At the HISS+SOC level, InGa₃P₃As (space group Cm, #8) shows a theoretical energy band gap of 2.1 eV. According to HSE12s, BaMg₂In₂ (space group I4/mmm, #139) has a lowest zone-centre optic mode frequency (negative when imaginary) of 68.28 cm⁻¹. According to DFT (PBEsol), Cu2CdGeSSe3 (space group Cm) (at 4 GPa) (remark: without LO-TO splitting) has a maximum zone-center phonon frequency (no LO-TO splitting) of 364 cm⁻¹. According to PBE0, LiC (space group Immm, #71) has a theoretical energy band gap of 5.5 eV. According to DFT (r2SCAN), CaZnAl2 (space group R-3m) has a density of states N(E) averaged over approximately EF ± 0.2 eV of 0.383 states/eV per atom, a mean carrier speed at the Fermi energy of 6.749 10⁵ m/s, an intraband plasma frequency ωp (isotropic average) of 4.886 eV, an ωp (basal plane) of 5.016 eV, an unscreened plasma frequency along c of 4.617 eV and a direction-averaged ρλ of 15.77 10⁻¹⁶ Ω m². At the PET-MAD-S 1.6 (machine-learned potential) level, K4SeTe (space group P4/mmm) shows an average volume per atom of 41 Å^3/atom. At the TASK level, BeGaAlSe₄ (space group I4̄, #82) (remark: doubtful) shows a CBM effective mass of 0.42 m_e. According to DFT (r2SCAN), InGaB2N4 (space group Amm2) (+1.2% uniaxial strain along [010]) has a static dielectric constant of 97. According to r2SCAN+SOC, Zr₂BC (space group Amm2, #38) has a heat of formation of -0.5 eV per atom. According to WC, rocksalt ScN (space group Fm3̄m, #225) (+3% uniaxial strain along [111]) has a theoretical energy band gap of 0.0 eV. Experimentally, unstrained ScN (Fm-3m) has a band gap of 0.9 eV. At the DFT (PBEsol) level, W2IrCo (space group I4/mmm) shows a heat of formation of -0.1 eV per atom. According to DFT-LDA, La₃CSb (space group Pm3̄m, #221) has an average volume per atom of 27 Å^3/atom. At the SevenNet-0 (machine-learned potential) level, Al₄BAs₄Sb (space group R3m, #160) shows a Voigt–Reuss–Hill shear modulus of 27.86 GPa, an aggregate Young's modulus Y (VRH) of 73.30 GPa, a c11 of 103.4 GPa, a c12 of 46.82 GPa, a c13 of 41.44 GPa and a c33 of 131.2 GPa. According to HLE16, BeHg₃S₄ (space group I4̄2m, #121) (+1% biaxial strain in the (001) plane, other dimensions held) has a theoretical energy band gap of 1.5 eV. At the AM05 level, rocksalt ZnO (space group Fm3̄m, #225) (-0.75% biaxial strain in the (110) plane) shows a total energy per atom referenced to zero strain of 0.979 meV atom⁻¹ and an average of the two in-plane principal stresses (tension taken as positive) of -2.179 GPa. At the BLYP level, AgSbF6 (space group R-3) shows a CBM effective mass of 0.79 m_e. According to PET-OMat-S (machine-learned potential), TaPt₈ (space group I4/mmm, #139) (-1.6% uniaxial strain along [100]) has a lowest zone-centre optic mode frequency (negative when imaginary) of 95.62 cm⁻¹. According to hybrid DFT (HSE06), Ca₄Cu₃AuGa₂ (space group Cm, #8) (-1% biaxial strain in the (001) plane) has a density of states N(E) averaged over approximately EF ± 0.2 eV of 0.354 states/eV per atom, a total energy per atom referenced to zero strain of 1.518 meV atom⁻¹ and an average of the two in-plane principal stresses (tension taken as positive) of -1.156 GPa. At the r2SCAN+D3(BJ)-ATM level, TaAl (space group P-6m2) shows a theoretical energy band gap of 0.0 eV. As measured, TaAl (phase not stated) has a band gap of 0 eV (metallic, no gap). According to GFN1-xTB (tight binding), Ga₄SbAs₃ (space group P4̄3m, #215) has an average volume per atom of 25 Å^3/atom. According to DFT (r2SCAN), Al6P5As (space group C222) has a lowest zone-centre optic mode frequency (negative when imaginary) of 121.8 cm⁻¹, a Tr(κL)/3 at 300 K of 51.05 W/mK and a κl,avg (300 K, no isotope scattering) of 51.05 W/mK. According to DFT (PBEsol), NbTaAl₁₀ (space group P312, #149) has an average volume per atom of 16 Å^3/atom. According to PET-MAD-S 1.6 (machine-learned potential), SrCuSF (space group P4/nmm) has a heat of formation of -2.3 eV per atom. According to hybrid DFT (HSE06), Ba₂Rh (space group Fm3̄m, #225) (remark: without LO-TO splitting) has a maximum zone-center phonon frequency (no LO-TO splitting) of 83 cm⁻¹. According to DFT (PBEsol), La2Sc2AlN5 (space group R3m) (remark: without LO-TO splitting) has a maximum zone-center phonon frequency (no LO-TO splitting) of 586 cm⁻¹. At the DFT (r2SCAN) level, chalcopyrite CuAlTe₂ shows a lattice parameter a of 6.042 Å, a unit-cell edge length c of 12.01 Å, a mass per unit volume of 5.239 g/cc, a mean NN distance of 2.597 Å and a mean interatomic distance between aluminum and its 4 nearest neighbouring atoms of 2.640 Å. In experiments on it, a = 5.967, c = 11.8 Å (chalcopyrite) and the density is 5.47 g/cm³ (chalcopyrite, 298 K). According to hybrid DFT (HSE06), Y₂Cu₂Sn (space group Cmmm, #65) has a heat of formation of -0.5 eV per atom. According to optB88-vdW, InGaAl3P5 (space group Imm2) (-0.5% biaxial strain in the (001) plane) has a theoretical minimum vertical band gap of 1.699 eV. According to hybrid DFT (HSE06), RbVCl₃ (space group P6₃/mmc, #194) (remark: not the ground state; doubtful: the run may have ended in a false, metastable or unconverged electronic or spin state) has a largest atomic spin magnetic moment of 2.085 μB. Experiment gives it an ordered moment of 2.31 μB (for V, neutron diffraction). At the DFT (PBEsol) level, NaCl-type BaTe (at 0.5 GPa) (remark: without LO-TO splitting) shows a maximum zone-center phonon frequency (no LO-TO splitting) of 99 cm⁻¹. At the DFT (r2SCAN) level, K4IBrCl2F4 (space group Amm2) (-3% biaxial strain in the (001) plane) shows a static dielectric constant of 6. At the HISS level, TaTiC₂ (space group P6̄m2, #187) shows a density of states N(E) averaged over approximately EF ± 0.4 eV of 0.239 states/eV per atom.